Computed values

## NbPt2 (space group Immm)
PET-MAD-S 1.6 (machine-learned potential) results
cell volume per atom: 15.9 Å³ per atom
observed: volume 15.60 Å³/atom (diffraction)

## Ta3N2 (space group R-3c)
vdW-DF3-opt2 results
cell volume per atom: 12.3 Å³ per atom

## Rb2PtSe2 (space group Immm)
r²SCAN results
cell volume per atom: 29.5 Å³ per atom

## CoPtNi2 (space group F222)
HISS results
remark: doubtful: the cell isn't fully relaxed
cell volume per atom: 13.2 Å³ per atom